Computed values

1. Au1 S1 (C2/m): LDA theoretical Eg^dir 1.389 eV
2. Ba2 F6 Pb1 (Immm): r2SCAN+rVV10 theoretical Eg^dir 5.662 eV
3. Hg4 Pb1 Te5 (Imm2): r2SCAN theoretical Eg^dir 0.834 eV
4. Cu2InAlSeS3 (P1): HSE06 theoretical Eg^dir 1.925 eV, directional harmonic mean hole mass ⟨1/mh*⟩⁻¹ 0.544 mₑ
5. Cs3 Li3 P2 (R3̄m): HSE06 theoretical Eg^dir 2.371 eV
6. Cl6 Li1 Na2 Rh1 (R3): DD-r2SCANH theoretical Eg^dir 5.646 eV
7. Bi1 O10 Ta1 V2 (Amm2), in the TaNbV₂O₁₀ lattice: GW (G0W0@r2SCAN) theoretical Eg^dir 2.529 eV
8. Hf1 La2 Mg1 O6 (R3̄): HISS theoretical Eg^dir 7.143 eV
9. Hf3 S5 Se1 (Cm): B1WC theoretical Eg^dir 1.839 eV [experimental value: Hf3 S5 Se1 (alloy, P-3m1): band gap = 1.73 eV (300 K, optical absorption edge)]
10. Lu1 O6 P1 Sr2 (Fm3̄m), initial space group R3̄: HSE06 theoretical Eg^dir 6.669 eV, relative energy E_rel (reference: Fm3̄m structure) 0.00 meV per atom
11. Si3 Sn1 (R3m): HSE06 theoretical Eg^dir 0.639 eV
12. Pb5 Se6 Sr1 (C2/m), under 1.5 GPa: r2SCAN theoretical Eg^dir 1.165 eV
13. H1 Hf1 N1 (F4̄3m): PBEsol+SOC theoretical Eg^dir 1.974 eV
14. L21 NbRu₂Al, +1.5% strain along [111], no Poisson relaxation: HSE06 (remark: doubtful) theoretical Eg^dir 0.549 eV
15. KMg4Sb3 (R-3m), +3% biaxial strain in the (0001) plane: evGW0@r2SCAN theoretical Eg^dir 1.476 eV
16. Ag2 Ge1 S2 Te1 (Cmc2₁), [010]–[001] shear strain: +3%: HSE06 theoretical Eg^dir 1.412 eV, strain-induced change in total energy 1.125 meV per atom, shearing stress 0.470 GPa